Simulation summary

| Crystal | Space group | Case | Theory | Computed Eg [eV] | measured |
|---|---|---|---|---|---|
| Na3OBr | Pm-3m | - | HSE06 hybrid DFT | 3.44 | - |
| YAl3C3 | P63/mmc | - | DD-r2SCANH with spin-orbit coupling | 0.68 | - |
| BiSF | P4/nmm | - | r2SCAN+rVV10 | 1.82 | - |
| Mg₃BiBr₃ | Pm3̄m | - | HSE06 hybrid DFT | 1.60 | - |
| BaCaTi2O6 | R3 | - | HSE06 hybrid DFT | 4.18 | - |
| Rb₂Cs | I4/mmm | - | r2SCAN meta-GGA | 0.00 | - |
| PbSr₃O₄ | Pm3̄m | - | HSE06 hybrid DFT | 2.15 | - |
| Cu₃RbCl₄ | I222 | - | DD-r2SCANH with spin-orbit coupling | 4.81 | - |
| CuPSe | C222₁ | - | HSE06 hybrid DFT | 1.11 | - |
| monoclinic barium carbonate | - | - | r2SCAN meta-GGA | 5.01 | - |
| Ag₄PO₄I | P2₁/m | - | HSE06 hybrid DFT | 1.82 | - |
| Mg2OsH6 | Fm-3m | - | evGW0 | 5.03 | - |
| NbTlOCl₄ | C2 | - | HSE06 hybrid DFT | 2.62 | - |
| KBH4 | P42/nmc | - | HSE06 hybrid DFT | 7.40 | - |
| Ca₃LuB₃O₉ | Ama2 | - | HSE06 hybrid DFT | 5.99 | - |
| ScCsTe₂ | P6₃/mmc | - | HSE06 hybrid DFT | 1.57 | - |
| IrCrSe₄ | P2/m | - | HSE06 hybrid DFT | 0.00 | - |
| SnTlTeBr | R3m | - | HSE06 hybrid DFT | 0.89 | - |
| Bi₂RbF₇ | Cmcm | - | HSE06 hybrid DFT | 6.65 | - |
| SnN₂H₆Br₂ | Imm2 | start: r²SCAN | GW (G₀W₀@r2SCAN) | 3.86 | - |
| KAsS2 | C2/c | - | HSE06 hybrid DFT | 2.54 | - |
| Bi₂O₂Se (bismuth oxyselenide) | I4/mmm | - | HSE06 hybrid DFT | 1.14 | - |
| tetragonal barium acetylide | - | - | HSE06 hybrid DFT | 2.86 | - |
| BeInPO4 | Pna21 | - | HSE06 hybrid DFT | 3.07 | - |
| Zn₃Ni₄Ge₅ | P4̄3m | - | DFT (PBEsol) | 0.00 | - |
| ordered Ba₂CdSb₀.₅As₁.₅ | Cm | - | HSE06 hybrid DFT | 1.08 | - |
| Yb3LuPd4 | Im-3m | - | r2SCAN meta-GGA | 0.00 | - |
| ordered GeI₀.₅Cl₃.₅ | R3m | - | rev-vdW-DF2 | 2.86 | - |
| RbNa2Nb3O9 | Amm2 | - | DD-r2SCANH with spin-orbit coupling | 4.23 | - |
| BaCdSbH | Pmn21 | - | HSE06 hybrid DFT | 1.37 | - |
| Sn₂RbBr₅ | I4/mcm | - | r2SCAN+rVV10 | 2.54 | band gap = 3.08 eV (powder, diffuse reflectance) |
| SnF₂ (tin(II) fluoride) | P4/mbm | - | r2SCAN+rVV10 | 0.00 | - |